Computed values

[HSE] ordered Sn0.125Ge0.875B3 (Cm): bandgap calculated with spin–orbit coupling (SOC) = 1.75 eV, calculated density = 4.26 g cm⁻³, decomposition energy ΔE_d (compound minus competing phases) = 23 meV atom⁻¹
[HSE] TiGe7O16 (Cmmm): bandgap calculated with spin–orbit coupling (SOC) = 3.85 eV
[r²SCANh] Mo3Te4Zn (P-1): bandgap calculated with spin–orbit coupling (SOC) = 1.27 eV
[derived from HSE06 and from r²SCAN's bands fitted to HSE06's (with spin-orbit coupling)] GaGeO2N (C2/m), temperature: 300, bands: hse06, carriers: electrons, doping: 19: bandgap calculated with spin–orbit coupling (SOC) = 3.72 eV
[HSE] CaGe5(P2Se6)3 (P1): bandgap calculated with spin–orbit coupling (SOC) = 2.25 eV
[HSE06 (with r²SCAN's spin-orbit coupling added)] CuHgTeI (Pmma), gap: HSE06, wavelength: 589, thickness: 30: bandgap calculated with spin–orbit coupling (SOC) = 1.84 eV, calculated difference between the minimum direct and fundamental band gaps including spin–orbit coupling = 0.01 eV
[HSE] Ge5P6Se18Sr (Pc): bandgap calculated with spin–orbit coupling (SOC) = 2.33 eV
[r²SCANh] CdGa18P18S (P1): bandgap calculated with spin–orbit coupling (SOC) = 2.24 eV, decomposition energy ΔE_d (compound minus competing phases) = 34 meV atom⁻¹
[HSE06 (with r²SCAN's spin-orbit coupling added)] LiMg6Ga2AlTe9 (Cm), gap: HSE06, wavelength: 589, thickness: 500: bandgap calculated with spin–orbit coupling (SOC) = 0.92 eV, calculated difference between the minimum direct and fundamental band gaps including spin–orbit coupling = 0.00 eV
[derived from HSE06 and from r²SCAN's bands fitted to HSE06's (with spin-orbit coupling)] BaGeHgSe4 (Ama2): bandgap calculated with spin–orbit coupling (SOC) = 2.09 eV; vs measured: band gap = 2.49 eV (orthorhombic)
[r²SCANh] Mg3S6Sb5Se6Y (Cm): bandgap calculated with spin–orbit coupling (SOC) = 2.08 eV, calculated density = 4.25 g cm⁻³, decomposition energy ΔE_d (compound minus competing phases) = 46 meV atom⁻¹
[HSE] VMoTe2Cl6O3F7 (Pm): bandgap calculated with spin–orbit coupling (SOC) = 3.98 eV
[HSE] O20YZr9 (P1): bandgap calculated with spin–orbit coupling (SOC) = 2.19 eV
[r²SCANh] Au8S16Sc7Y (Pm): bandgap calculated with spin–orbit coupling (SOC) = 2.33 eV, calculated density = 6.11 g cm⁻³, decomposition energy ΔE_d (compound minus competing phases) = 68 meV atom⁻¹
[r²SCANh] HgZn4Si5As10 (I-4): bandgap calculated with spin–orbit coupling (SOC) = 1.81 eV, calculated density = 5.14 g cm⁻³, decomposition energy ΔE_d (compound minus competing phases) = 9 meV atom⁻¹
[HSE06 (with r²SCAN's spin-orbit coupling added)] Na16In4GeTe12 (I23), gap: HSE06, wavelength: 248, thickness: 500: bandgap calculated with spin–orbit coupling (SOC) = 1.66 eV, calculated difference between the minimum direct and fundamental band gaps including spin–orbit coupling = 0.00 eV
[r²SCANh] ordered In0.4Al0.6As (Imm2): bandgap calculated with spin–orbit coupling (SOC) = 1.86 eV, decomposition energy ΔE_d (compound minus competing phases) = 7 meV atom⁻¹
[r²SCANh] GeNNbO5W (Cc): bandgap calculated with spin–orbit coupling (SOC) = 1.84 eV, decomposition energy ΔE_d (compound minus competing phases) = 113 meV atom⁻¹
[r²SCAN's bands with HSE06's correction to the gap (with spin-orbit coupling)] Cu3S2Tl (P-3m1), temperature: 900, carriers: holes, doping: 19: bandgap calculated with spin–orbit coupling (SOC) = 1.67 eV
[HSE] Sn4Ge4SeS7 (P21): bandgap calculated with spin–orbit coupling (SOC) = 1.20 eV
[HSE06 (with r²SCAN's spin-orbit coupling added)] InS (P6_3/mmc), gap: HSE06, wavelength: 589, thickness: 500: bandgap calculated with spin–orbit coupling (SOC) = 1.63 eV, calculated difference between the minimum direct and fundamental band gaps including spin–orbit coupling = 0.00 eV; vs measured: InS (orthorhombic, Pnnm): band gap = 2.11 eV (single crystal, 10 K, optical absorption)
[HSE] Ba3GeO18Pb3Ti5 (Cm): bandgap calculated with spin–orbit coupling (SOC) = 3.33 eV
[derived from HSE06 and from r²SCAN's bands fitted to HSE06's (with spin-orbit coupling)] KO5TaTi (Pnma), temperature: 300, bands: hse06, carriers: holes, doping: 19: bandgap calculated with spin–orbit coupling (SOC) = 4.77 eV
[HSE06 (with r²SCAN's spin-orbit coupling added)] Be7MgTe8 (C2), gap: HSE06, wavelength: 635, thickness: 500: bandgap calculated with spin–orbit coupling (SOC) = 2.45 eV, calculated difference between the minimum direct and fundamental band gaps including spin–orbit coupling = 0.00 eV
[derived from HSE06 and from r²SCAN's bands fitted to HSE06's (with spin-orbit coupling)] TlAlO3 (P63/mmc), temperature: 300, bands: hse06, carriers: electrons, doping: 19: bandgap calculated with spin–orbit coupling (SOC) = 2.31 eV
[derived from HSE06 and from r²SCAN's bands fitted to HSE06's (with spin-orbit coupling)] Ga4Ge3O24PbSb4 (Pmm2), temperature: 300, bands: hse06, carriers: electrons, doping: 19: bandgap calculated with spin–orbit coupling (SOC) = 2.78 eV
[r²SCAN+U] Cu8O8PbSr3 (P-1): bandgap calculated with spin–orbit coupling (SOC) = 2.10 eV